First-principles data

Task: estimate the r2SCAN+rVV10 result for MoW<sub>3</sub>Te<sub>6</sub>Se<sub>2</sub> in No. 187.
Answer: theoretical min. direct gap 0.15 eV and theoretical E<sub>g</sub> (with SOC) 0.00 eV

Task: estimate the HSE06 result for Ta<sub>2</sub>O<sub>5</sub> in No. 8.
Answer: theoretical min. direct gap 4.76 eV, theoretical E<sub>g</sub> (with SOC) 4.63 eV and theoretical smallest direct gap including spin–orbit coupling (SOC) 4.71 eV
Experimentally, Ta2O5 (Amm2) has a band gap of 4.0 eV (powder, diffuse reflectance). Experimentally, Ta2O5 (phase not stated) has a band gap of 4.0 eV (approximate).